Calculated properties

| formula | space group | system | observed | method | remark | atomic volume [Å^3/atom] |
|---|---|---|---|---|---|---|
| tetragonal InCuNi2 | I4/mmm, no. 139 | - | - | N12 | - | 12.9 |
| cubic Zn3Hf | Pm-3m, no. 221 | - | - | r²SCAN+SOC | - | 16.0 |
| monoclinic ordered MgSe0.4S0.2Te0.4 | Cm, no. 8 | - | - | r2SCAN | - | 28.2 |
| trigonal YLa2O3 | P-3m1, no. 164 | (0001)-plane biaxial strain: +2.4% | - | rSCAN | - | 16.2 |
| tetragonal AgAu4 | I4/mmm, no. 139 | - | - | PBEsol | - | 16.9 |
| TiTa2Cr | P4/mmm | - | - | WC | - | 15.8 |
| tetragonal ordered Mg0.2Hg0.8S0.2Te0.8 | I-4m2, no. 119 | external pressure of 6 GPa | - | PBEsol | - | 29.0 |
| tetragonal BiSrBaF | P4/nmm, no. 129 | - | - | r²SCAN+D3(BJ) | - | 32.4 |
| rhombohedral ordered SnSe0.25Te0.75 | R-3m, no. 166 | - | - | PBEsol | - | 29.8 |
| B2 PdMn | - | (110)-plane biaxial strain: +1% | unstrained PdMn (Pm-3m): volume 15.63 Å³/atom (diffraction) | HISS | not the ground state | 15.9 |
| cubic IrLi2Sb | F-43m, no. 216 | - | - | PBEsol | - | 14.8 |
| Hf2La2O7 pyrochlore | - | - | - | r2SCAN | - | 14.2 |
| rhombohedral ordered CdS0.8Te0.2 | R3m, no. 160 | - | - | SCAN+rVV10 | - | 26.7 |
| Se2PtS6 | C2/m | - | - | rev-vdW-DF2 | - | 20.9 |
| orthorhombic Ba3SiO | Imma, no. 74 | - | - | r²SCAN+rVV10 | - | 30.3 |
| matlockite-type PbFI | - | - | volume 26.33 Å³/atom (293 K, diffraction) | vdW-DF3-opt1 | doubtful: it relaxed to a cell whose proportions differ from the given one's by over 8% | 26.0 |
| β-InSe | - | - | - | PET-OMAD-S+D3(BJ) (machine-learned potential) | - | 27.5 |
| CaSn2Te3 | Immm | - | - | PET-OMAD-S (machine-learned potential) | - | 31.5 |
| tetragonal CoHfGe | P4/nmm, no. 129 | - | - | MACE-MPA-0 (machine-learned potential) | - | 15.6 |
| tetragonal ordered AlP0.25As0.5Sb0.25 | I-42m, no. 121 | uniaxial strain ε = +3% along [100] | - | GFN1-xTB (tight binding) | - | 22.5 |
| cubic Nb7Ge | Pm-3, no. 200 | - | - | PET-OMat-S (machine-learned potential) | - | 18.1 |
| La3Zn2 | I4/mmm | - | - | HSE06 | - | 29.5 |
| V5NbC2N4 | Amm2 | - | - | MACE-MPA-0 (machine-learned potential) | - | 9.7 |
| orthorhombic W2MoN6 | C222, no. 21 | - | - | r2SCAN | - | 20.7 |
| kagome FeGe | - | (10-10)-plane biaxial strain: +3% | unstrained FeGe (P213): volume 12.89 Å³/atom (diffraction) | HSE06 | - | 16.4 |
| hexagonal PtZrGe | P63mc, no. 186 | - | PtZrGe (Pnma): volume 16.91 Å³/atom (295 K, diffraction) | r2SCAN | - | 18.0 |
| triclinic SnCa4N4 | P-1, no. 2 | - | - | PBEsol | - | 16.3 |
| rhombohedral ordered Ge0.75Si0.25 | R3m, no. 160 | - | - | AM05 | - | 22.3 |
| rhombohedral CuAuBa2 | R3m, no. 160 | uniaxial strain ε = -2.4% along [1-100] | - | PBEsol | - | 35.7 |
| monoclinic InTlRbCsTe2 | Pm, no. 6 | - | - | GAM | - | 49.4 |
| Rb2HSeI | P21/m | - | - | PET-OMAD-S+D3(BJ) (machine-learned potential) | doubtful: it relaxed to a cell whose proportions differ from the given one's by over 8% | 31.7 |
| rhombohedral BaB2SiO6 | R-3, no. 148 | - | - | PET-MAD-S 1.6 (machine-learned potential) | - | 11.0 |